Computed values

formula  symmetry  case  functional  remark  result  experiment
F1 P1 Rh1 Sr1  P4/nmm, #129  antimony substitutional on phosphorus (SbP), on 1 of 8 sublattice sites  MACE-MPA-0 (machine-learned potential)  -  substitutional energy 0.58 eV  -
As1 Au1 Sr1  P-6m2, #187  -  PBEsol  -  calculated electronic band gap 0.00 eV  -
F6 Ni1 Sn2  P-3, #147  sheet, thickness 1 layer  rVV10  -  cleaving energy 0.48 J/m2  -
N4 Nb2 W1 Zr1  P3m1, #156  -  r2SCAN  -  lattice parameter a 2.977 Å; lattice parameter c 11.28 Å; calculated density 9.919 g cm⁻³; mean nearest-neighbour distance 2.181 Å; minimum atomic pair distance r_min 2.126 Å  -
Al4 As2 Ga1 N3  P1, #1  -  PET-MAD-S 1.6 (machine-learned potential)  -  atomic volume 14.5 Å^3/atom  -
rocksalt thulium antimonide  -  (001) face, film thickness 12.2 Å  WC  -  electronic DOS in a window of about ±0.2 eV centered on the Fermi energy 8.657 states/eV per atom; spin polarization near the Fermi level -91.26 %; maximum spin magnetic moment on a single atom 1.448 μ_B  -
Ge2 In1 Sr5  Fmmm, #69  neutral germanium antisite on the indium site (GeIn), 32 atoms/cell  r2SCAN  -  average outward breathing displacement of the defect's nearest neighbours -0.109 Å; maximum host-atom displacement Δr_max 0.165 Å  -
In1 O6 Sb1 Sr2  C2/m, #12  phosphorus substitutional on oxygen (PO) (3-fold site), on 1 of 18 sublattice sites  r2SCAN  -  calculated widest DOS gap near the Fermi level EF 0.851 eV; calculated HOMO-LUMO gap 0.851 eV  undoped In1 O6 Sb1 Sr2 (P21/c): band gap 4.2 eV (powder, diffuse reflectance)
ScCr6Ge6  P6/mmm  (10-11) surface, 3.8 Å film  BEEF-vdW  doubtful: it includes the strain energy of another functional's geometry  surface energy per unit area 1.48 J/m2  -
At1 Cl5 La2  Pm, #6  neutral missing chlorine atom (VCl) (site 5 of 5), 32 atoms/cell  r2SCAN  -  average outward breathing displacement of the defect's nearest neighbours -0.008 Å; maximum host-atom displacement Δr_max 0.217 Å  -
Ra1 S2 Sr1  R-3m, #166  phosphorus substitutional on sulfur (PS), on 1 of 14 sublattice sites  PBEsol  -  net spin magnetisation per cell 0.999 μ_B; maximum spin magnetic moment on a single atom 0.294 μ_B  -
filled skutterudite CeRu4P12  -  neutral phosphorus antisite on the ruthenium site (PRu), 34 atoms/cell  HSE06  doubtful: the moment doesn't fit the electron count, so bands are partly filled on this k-mesh  calculated widest DOS gap near the Fermi level EF 0.283 eV; calculated HOMO-LUMO gap 0.000 eV; net spin magnetisation per cell 2.5 μ_B; maximum spin magnetic moment on a single atom 1.007 μ_B  undoped CeRu4P12 (filled skutterudite, Im-3): band gap 0.09 eV (resistivity)
Ga1 N5 Sc2 Y2  R3m, #160  -  LDA  -  calculated widest DOS gap near the Fermi level EF 0.291 eV; calculated HOMO-LUMO gap 0.291 eV  -
Ag3 Br6 Cs1  P1, #1  neutral missing bromine atom (VBr) (site 6 of 6), 30-atom supercell, referenced to the pure elements  HSE06  doubtful: it includes the strain energy of another functional's geometry  energy of formation -0.02 eV  -
Bi4 Pd1 Rh1  P4/mmm, #123  (101) face, film thickness 15.4 Å  PBEsol  -  electronic DOS in a window of about ±0.2 eV centered on the Fermi energy 0.588 states/eV per atom  -
Ca1 La1 O4  Cm, #8  (010) face, film thickness 8.0 Å  LDA  doubtful: it includes the strain energy of another functional's geometry  surface energy per unit area 0.91 J/m2  -
C2 In1 Mg1 Ti4  P-6m2, #187  gold substitutional on magnesium (AuMg), on 1 of 4 sublattice sites  BEEF-vdW  -  substitutional energy -0.96 eV  -
F1 H3 K4  Pm-3m, #221  neutral missing potassium atom (VK) (next to 2 F and 4 H), 32-atom supercell, referenced to the pure elements  PBEsol  -  energy of formation 3.21 eV  -
ordered Hf0.25Zr0.5Ti0.25Si2  Amm2, #38  neutral missing zirconium atom (VZr), 36-atom supercell, referenced to the pure elements  PET-OMat-S (machine-learned potential)  -  energy of formation 3.74 eV  -
ScPt7  Fm-3m  neutral O interstitial, 32-atom cell, Pt-rich  r²SCAN+D3(BJ)  -  energy of formation 0.89 eV  -
H3 Li1 O1 S1  C2/m, #12  -  HSE06+D3  -  calculated density 1.405 g cm⁻³; mean nearest-neighbour distance 1.334 Å; lattice parameter a 7.750 Å; b lattice parameter 9.352 Å; lattice parameter c 4.055 Å; interaxial angle β in the conventional cell 111.0 degrees  -
Ca2SnO4 (calcium orthostannate)  Pbam, #55  silver substitutional on calcium (AgCa), on 1 of 8 sublattice sites  PET-OMat-S (machine-learned potential)  -  substitutional energy 6.47 eV  -
Cs2 Se4 Tl1 V1  I-42m, #121  (100) face, film thickness 12.7 Å  HISS  -  calculated electronic band gap 2.54 eV  -
Mg2CdZn2O5  Imm2  Cu substituting for Zn (site 1 of 2), 1 in 10  r2SCAN  -  substitutional energy 2.53 eV  -
As2 Cu1 Ni1 Sr2  P-6m2, #187  neutral missing arsenic atom (VAs) (next to 3 Ni), 24 atoms/cell  r²SCAN+SOC  doubtful  electronic DOS in a window of about ±0.4 eV centered on the Fermi energy 0.429 states/eV per atom  -
SnTiNb2S8  C2  -  r²SCAN+D3(BJ)  -  lattice parameter a 11.48 Å; b lattice parameter 7.112 Å; lattice parameter c 6.076 Å  -
InTaO4 (indium tantalate)  C2/m, #12  (001) face, film thickness 13.2 Å  HSE06  -  calculated electronic band gap 3.97 eV  -
CoPtNi4  Cmmm  -  HSE06  doubtful: the cell isn't fully relaxed  calculated electronic band gap 0.00 eV  -
Co1 Ru2 Sc3  Cmmm, #65  (010) face, film thickness 6.6 Å  r2SCAN  -  surface energy per unit area 2.20 J/m2  -
Ca3 Hf2 N6 Sn1  C2/m, #12  -  LDA  doubtful: it includes the strain energy of another functional's geometry  alloy formation enthalpy from the R-3m parent compounds CaHfN2 and CaSnN2 47.92 meV atom⁻¹  -
Ga2 Ni5 Si1  I4/mmm, #139  -  PBEsol  without LO-TO splitting  highest Γ-point phonon frequency 305 cm-1  -
Cu7 Pd3  C2/m, #12  -  MACE-MPA-0 (machine-learned potential)  -  atomic volume 13.1 Å^3/atom  -